Calculated properties

Formula, Space group, Case, Method, Remark, Result, experiment
WZ GaAs, -, -, GFN1-xTB (tight binding), -, V/N 24 A^3/atom, GaAs (F-43m): volume = 22.59 Å³/atom (diffraction)
NiV₆Si, #115, 2:2 superlattice, PBE, doubtful: it includes the strain energy of another functional's geometry, ΔH_f -0.3 eV per atom, -
InSbSe2Te, -, "sheet, two layers, parallel, Te over Se", PBE+D3(BJ), doubtful: the gap is so narrow that the bands may be crossed or inverted, calculated E_g (direct) 0.578 eV, -
NbTa₂N₃, #189, -, PBEsol, -, V/N 11 A^3/atom, -
LaYRh2As2, Pmm2, 2 + 2 superlattice, PET-OMat-S (machine-learned potential), -, V/N 21 A^3/atom, -
Cu₂NiCoTi₄, #99, 1:1 superlattice, EAM (force field), -, G_Hill 35.75 GPa; Young's modulus E in the Hill approximation 97.20 GPa; largest normal-mode wavenumber at the simulation cell's Brillouin-zone center 289.1 cm^-1; ν_H 0.360; longitudinal wave speed c_L in a polycrystal 5.115 km/s; polycrystalline transverse sound velocity 2.395 km/s, -
PdNiPt₂Ge₂Si₂, #6, 1:1 superlattice, PBEsol, -, V/N 15 A^3/atom, -
Cd₂ZnMgO₄, #8, 1:1 superlattice, MACE-MPA-0 (machine-learned potential), -, Debye temperature from elastic constants 304.9 K, -
FeMnNi₂, #187, 1:1 superlattice, PW91, -, ΔH_f 0.0 eV per atom, -
TaS₂, -, "sheet, 2L, θ = 180°, S atop Ta", r2SCAN+D3(BJ), -, work function φ 5.1 eV, -
NbTaY₂O₈, #2, 2:2 superlattice, PBEsol, -, mass per unit volume 6.652 g/cm3; mean nearest-neighbour (NN) spacing 1.971 Å; a-axis lattice constant 5.099 Å; b lattice parameter 5.406 Å; c-axis length 10.57 Å; mean Ta–neighbor distance (6 nearest neighbors) 2.018 Å, -
SiGe, Pmma, 4 + 4 superlattice, Tersoff (force field), -, V/N 21 A^3/atom, -
Ga₂In₂Sb₃As, #6, 2:2 superlattice, PBE, -, mean Ga–neighbor distance (4 nearest neighbors) 2.691 Å; mean In–neighbor distance (4 nearest neighbors) 2.790 Å, -
Pt₃Se₄Te₂, -, "sheet, bilayer, parallel stacking, Se over Se", PBE+D3(BJ), -, a-axis lattice constant 3.857 Å; mean nearest-neighbour (NN) spacing 2.580 Å; separation of the outermost nuclei along the surface normal 28.37 Å; interlayer separation d (center to center) 15.82 Å, -
Ag₂Na₂TeSe, #99, 1:1 superlattice, MS2, doubtful: it includes the strain energy of another functional's geometry, ΔH_f -0.6 eV per atom, -
In₂SeS, -, sheet, r2SCAN+D3(BJ), -, calculated E_g (direct) 2.220 eV, -
WMnSrBaO₆, #166, 2:2 superlattice, PBEsol, -, ΔH_f -2.5 eV per atom, -
WSSe, -, "sheet, 2L, θ = 180°, S atop W", PBE+D3(BJ), -, bilayer E_bind per unit area 0.551 J m⁻², -
GaInSb₂, #156, -, PBE, doubtful: it includes the strain energy of another functional's geometry, ΔH_f -0.1 eV per atom, -
GaAlIn₂O₆, #146, 1:1 superlattice, PW91, doubtful, directionally averaged hole effective mass (harmonic mean) 1.693 m_0, -
AlScN₂, #12, -, SevenNet-0 (machine-learned potential), -, V/N 10 A^3/atom, -
BaSrTi2O6, P4/mmm, 1 + 1 superlattice, r²SCAN, -, average electron effective mass 0.62 m_0, -
CaSrNCl, #160, -, r2SCAN+rVV10, -, V/N 21 A^3/atom, -
Bi₂S₃, -, sheet, LDA, -, calculated energy gap 1.0 eV, -
Sb₂SSeTe, -, "sheet, 2L, parallel, top-layer Te over bottom-layer Se", PBE+D3, doubtful, CBM depth below vacuum 5.5 eV, -
WTe₂, -, sheet, r2SCAN+rVV10, -, valence band maximum below the vacuum level 4.9 eV, -
MoGeSi, #63, -, PET-OMat-S (machine-learned potential), -, Debye temperature from elastic constants 581.3 K, -
SnSeTe, -, "sheet, 2L, θ = 180°, Te atop Sn", PBE+D3(BJ), -, density of states within about 0.2 eV of the Fermi energy 0.335 states/eV per atom; bilayer E_bind per unit area 0.387 J m⁻², -
InTlCu₂S₄, #82, -, PET-OMat-S (machine-learned potential), -, V/N 22 A^3/atom, -
BiSbSe₃, -, "sheet, parallel-stacked bilayer with Se directly above non-interfacial Se", r2SCAN+D3(BJ), doubtful, CBM depth below vacuum 4.9 eV, -
HfMoC2, P-3m1, -, optB88-vdW, -, density of states within about 0.4 eV of the Fermi energy 0.411 states/eV per atom, -
Bi₂SSe₂, -, "sheet, 2L, θ = 180°, Se atop Bi", PET-OMat-S+D3(BJ) (machine-learned potential), -, bilayer E_bind per unit area 0.317 J m⁻², -